formula	space group	system	expt.	functional	remark	result
Sr$_{3}$MoO$_{6}$	R-3	-	-	DFT (r2SCAN)	-	formation energy -2.84 eV/atom
RbBe$_{2}$F$_{5}$	P31m	-	-	DFT (r2SCAN)	without LO-TO splitting	highest zone-center phonon 1012 cm-1
Hf3Zr3N	R3	-	-	PBEsol, quasi-harmonic to first order	-	mean linear thermal expansion at 300 K by PBEsol 6.5 10⁻⁶/K; mean linear thermal expansion from 300 to 1000 K by PBEsol 7.1 10⁻⁶/K; mean Grüneisen parameter at 300 K by PBEsol 1.20
IrPS	Pmn2$_{1}$	temperature: 300	-	DFT (r2SCAN)	-	lattice thermal conductivity in its best direction at 300 K by the Boltzmann equation in r2SCAN 73.61 W/(m K); lattice thermal conductivity in its worst direction at 300 K by the Boltzmann equation in r2SCAN 38.95 W/(m K); ratio of the best direction's lattice thermal conductivity to the worst's at 300 K by the Boltzmann equation in r2SCAN 1.89; mean lattice thermal conductivity with one isotope of each element at 300 K by the Boltzmann equation in r2SCAN 56.52 W/(m K); mean width of the phonons, as a share of their frequency, at 300 K by the Boltzmann equation in r2SCAN 0.2 %; share of the lattice thermal conductivity that is tunnelling between modes at 300 K by the Boltzmann equation in r2SCAN 0.0 %
LiLa2SbO6	P21/c	-	-	DFT (r2SCAN)	-	formation energy -2.87 eV/atom
BaPd$_{2}$P$_{2}$	I4/mmm	-	-	DFT (PBEsol)	-	formation energy -0.81 eV/atom
Bi$_{2}$Te$_{2}$S	R3m	-	Bi2Te2S (R-3m): band gap = 0.22 eV (polycrystal, from the Seebeck coefficient against temperature)	HSE06+D3	-	computed band gap 0.29 eV
Hf$_{2}$BC	Cmcm	-	-	DFT (r2SCAN)	-	density 12.28 g/cm³; energy above competing phases 45 meV/atom; cohesive energy 7.57 eV/atom; states at Fermi level 0.27 per eV per atom